First-principles data

crystal  symmetry  case  method  average volume per atom [Å³ per atom]  lab value
A15 AlMo3  Pm-3n  +2% uniaxial strain along [111]  MACE-MPA-0 (machine-learned potential)  15.4  -
CoMnNiV  Pmmm  -  DFT (LDA)  10.4  -
Ag2AsCuS4  Aem2  -  MACE-MPA-0 (machine-learned potential)  21.4  -
β-Mg2O4Si  -  -  DFT-PBEsol  9.6  volume = 9.61 Å³/atom (diffraction)
Bi2CuLiO2S2  P-4m2  -  r2SCAN+D3(BJ)  15.8  -
Ag2In2GaSn3  C222  -  DFT-PBEsol  22.5  -
D019 Co3Mo  -  +0.5% biaxial strain in the (0001) plane  PET-OMat-S (machine-learned potential)  11.5  unstrained Co3Mo (P63/mmc): volume = 11.69 Å³/atom (diffraction)
Ir2Rh3Ag  P3m1  +0.75% uniaxial strain along [0001]  DFT-PBEsol  14.3  -